Computed values

HSE run on InN (indium mononitride), (10-10) slab, 9.1-Å-thick slab finished: calculated VBM–CBM gap = 1.04 eV; vs experimental value: bulk InN (wurtzite, P63mc): band gap 0.7 eV (298 K, approximate)
vdW-DF-cx run on Pt5InAs (space group P4/mmm, tetragonal) finished: DOS near EF (about ±0.4 eV) = 0.253 states/eV per atom
LDA run on WMo2S6, neutral W vacancy in a sheet, 36-atom cell finished: CBM depth below vacuum = 5.72 eV
GGA-PBE run on RuNiGe2 (space group P21), (100) surface, 4.8 Å film finished: mean nearest-neighbour distance = 2.429 Å, height difference between the highest and lowest nuclei in the film = 3.244 Å, separation of the closest pair of atoms = 2.411 Å
HSEsol run on AgCuI2 (space group P2_1/m, monoclinic), two-dimensional structure, layer count 2 finished: CBM depth below vacuum = 3.32 eV
GGA-PBE run on Cd3Zn3S4Se2 (space group P3m1, trigonal), silver-on-zinc substitution (next to 4 S), on 1 of 9 sublattice sites (remark: doubtful: the moment doesn't fit the electron count, so bands are partly filled on this k-mesh) finished: cell spin magnetic moment = 0.555 μ_B, highest spin moment of any atom = 0.084 μ_B
HSE06@PBE run on ordered Ga0.5Al0.5N(010) surface (space group Cm, monoclinic), 4.7-Å-thick slab finished: calculated VBM–CBM gap = 2.89 eV
GGA-PBEsol run on MgRh6As4 (space group P-6m2, hexagonal), iron-on-rhodium substitution (4-fold site), on 1 of 18 sublattice sites finished: DOS near EF (about ±0.4 eV) = 0.491 states/eV per atom
MACE-MPA-0 (machine-learned potential) run on LuGaO3(001) surface (space group C2/m, monoclinic), 17.9-Å-thick slab finished: γ_surf = 1.52 J/m^2
GGA-PBE run on Nb (space group Im-3m) finished: DOS near EF (about ±0.4 eV) = 1.408 states/eV per atom, ħω_p (directional average) = 9.436 eV, direction-averaged ρλ = 3.825 10⁻¹⁶ Ω m²; vs experimental value: plasma energy 7.21 eV (from infrared Drude fit, optical), product of resistivity and mean free path 3.7 10⁻¹⁶ Ω m² (the empirical constant of Goodman and Kuhn)
PET-OMat-S (machine-learned potential) run on TaWN2 (space group P-6, hexagonal) finished: mean atomic volume = 11.2 Å³/atom
GGA-PBEsol run on MgCoF4 (space group Cmmm), (010) surface, 9.9 Å film finished: γ_surf = 0.62 J/m^2
GGA-PBE run on TiNiSi2, (100) slab, thickness ≈ 8 Å, indices referred to the ordered cell finished: DOS near EF (about ±0.2 eV) = 0.451 states/eV per atom
HSE run on TiSi3O8 (space group P3m1, trigonal) finished: calculated VBM–CBM gap = 5.96 eV
HSE03 run on rock-salt PbSe (space group Fm-3m), (001) surface, 12.2 Å film finished: CBM depth below vacuum = 3.39 eV; vs experimental value: PbSe (Fm-3m): electron affinity 4.2 eV
r²SCAN run on ordered Si0.5Sn0.5 (space group P1, triclinic) finished: a = 4.234 Å, b = 7.330 Å, lattice constant c = 7.381 Å
GGA-PBEsol run on Hf2Zr2S4TeSe3 (space group P1, triclinic) finished: effective mass of electrons = 1.13 m_e
GGA-PBEsol run on BaNiS2(100) surface (space group P4/nmm, tetragonal), 4.3-Å-thick slab finished: γ_surf = 0.68 J/m^2
PBE0@PBE run on ordered WS0.5Se1.5 (space group P2/m, monoclinic), two-dimensional structure, layer count 2 finished: CBM depth below vacuum = 2.96 eV
WC run on Sc2Pb, (10-10) film, about 9 Å thick, with Y for the outermost Sc finished: DOS near EF (about ±0.2 eV) = 1.565 states/eV per atom
RPBE run on ordered W0.75Mo0.25Se2 (space group P-6m2, hexagonal) finished: calculated width of the largest electronic gap close to EF = 0.855 eV, calculated gap between the highest occupied and lowest unoccupied levels = 0.855 eV
optB88-vdW run on L12 Pt3In (space group Pm-3m), Cd substituting for In, 1 in 8 finished: DOS near EF (about ±0.4 eV) = 0.686 states/eV per atom
HSE06@PBE run on Pb4SSe2Te (space group Cm) finished: calculated minimum direct band gap = 1.296 eV
SCAN run on Hf3ZrAl12 (space group Amm2) (remark: doubtful: it includes the strain energy of another functional's geometry) finished: mixing energy relative to ZrAl3 and HfAl3 in the Fmmm structure = 0.474 meV/atom